We ran PBEsol on tetragonal intermetallic BaCdIn3 [I4mm] and found that its lowest zone-center optical phonon frequency (negative if imaginary) is 40.71 cm-1, its phonon contribution to the basal-plane electrical resistivity at 300 K is 17.85 μΩ cm, its c-axis resistivity due to electron-phonon scattering at 300 K is 36.60 μΩ cm, its e-ph coupling constant is 0.448 and its mean free path l_e of conduction electrons at 300 K is 8.520 nm.
We ran PBEsol on chalcostibite CuSbS2 [Pnma] (-1% uniaxial strain along [001]) and found that its lowest zone-center optical phonon frequency (negative if imaginary) is 30.24 cm-1, its average lattice thermal conductivity at 300 K is 3.343 W m⁻¹ K⁻¹ and its average lattice thermal conductivity of the isotopically pure crystal at 300 K is 3.356 W m⁻¹ K⁻¹. Experimentally, unstrained CuSbS2 (Pnma) has a thermal conductivity of 1.5 W/(m K) (300 K).
When orthorhombic SnHgCu2S2Se2 [Fmm2] is calculated with MACE-MPA-0 (machine-learned potential), the Voigt–Reuss–Hill shear modulus is 17.94 GPa, the modulus of elasticity (Hill average) is 48.44 GPa, the ν_VRH is 0.350, the longitudinal wave speed c_L in a polycrystal is 3.644 km/s, the isotropic aggregate V_S is 1.750 km/s and the θ_D from elastic constants is 204.0 K.
We ran r2SCAN on orthorhombic Al2In3P3As2 [Imm2] (-1% equibiaxial strain in (001)) (remark: without LO-TO splitting) and found that its highest Γ-point phonon frequency is 424 cm-1.
When orthorhombic intermetallic W4Mo [Fmmm] (+1.6% axial strain in the [010] direction) is calculated with PET-OMAD-S (machine-learned potential), the atomic volume is 15.7 Å3/atom.
When PdNi2AgIn2 [Cmmm] is calculated with r2SCAN, the atomic volume is 17.8 Å3/atom.
When Cd5Se3Te2 [R3m] (+1.5% uniaxial strain along [0001]) is calculated with PBEsol (remark: without LO-TO splitting), the highest Γ-point phonon frequency is 187 cm-1.
When rhombohedral Pb4STe3 [R3m] is calculated with PET-OMat-S (machine-learned potential) (remark: doubtful: it relaxed to a cell whose proportions differ from the given one's by over 8%), the ΔH_f is -0.29 eV/atom.
When orthorhombic PbClI [Pnma] is calculated with G0W0+BSE, the n_BSE(589 nm) is 3.006.
When monoclinic AgTl4Br3I2 [C2/m] is calculated with r²SCAN+SOC, the atomic volume is 36.4 Å3/atom.
We ran SevenNet-0 (machine-learned potential) on tetragonal intermetallic Ti2CuAl8 [P4/mmm] and found that its atomic volume is 15.7 Å3/atom.
When Fe4Co5 [I4/mmm] (on the lattice of Fe4Pd5) is calculated with PBEsol, the magnetic moment is 2.16 μB/atom.
We ran PBEsol on triclinic MgAs4O8 [P-1] and found that its Voigt–Reuss–Hill shear modulus is 21.17 GPa, its modulus of elasticity (Hill average) is 51.16 GPa, its ν_VRH is 0.208, its longitudinal wave speed c_L in a polycrystal is 3.765 km/s and its isotropic aggregate V_S is 2.285 km/s.
We ran HSE06 on cubic intermetallic Ir3Rh [Pm-3m] and found that its theoretical energy band gap is 0.00 eV.
When tetragonal InBN2 [P-4m2] (+3% axial strain in the [001] direction) is calculated with MS2, the atomic volume is 10.0 Å3/atom.
We ran LDA on orthorhombic HgSnSe (mercury tin selenide) [Cmme] (-1% equibiaxial strain in (001)) and found that its theoretical energy band gap is 0.00 eV.
We ran HSE06 on trigonal InSrSiH [P3m1] and found that its atomic volume is 21.4 Å3/atom.
We ran r2SCAN on tetragonal Y2RuAgC (yttrium ruthenium silver carbide) [P4/mmm] and found that its average DOS within approximately ±0.2 eV of the Fermi level is 0.445 states/eV per atom.
When MgIn2GeO6 [R-3] is calculated with BLYP, the hole conductivity effective mass (directional harmonic mean) is 1.830 m₀.
When hexagonal KRbS (potassium rubidium sulfide) [P6_3/mmc] is calculated with PBEsol (remark: doubtful: the cell is unstable against strain in DFT), the elastic stiffness constant C11 is 30.90 GPa, the elastic stiffness constant C12 is 38.85 GPa, the elastic stiffness constant C13 is 6.36 GPa, the elastic stiffness constant C33 is 28.46 GPa and the elastic stiffness constant C44 is 10.91 GPa.
When monoclinic intermetallic HfNb4 [C2/m] is calculated with r²SCAN+SOC, the atomic volume is 18.8 Å3/atom.
We ran HSE06 on orthorhombic ZrB (zirconium boride) [Cmcm] and found that its theoretical energy band gap is 0.00 eV. Experimentally, ZrB (cubic, Fm-3m) has a band gap of 0 eV (a metal, no gap).
When trigonal ZrTaSnS6 (zirconium tantalum tin sulfide) [P3m1] (at 2 GPa) is calculated with LDA, the theoretical energy band gap is 0.00 eV.
We ran OFR2 on trigonal LiAuTe2 (lithium gold telluride) [P3m1] and found that its atomic volume is 27.8 Å3/atom.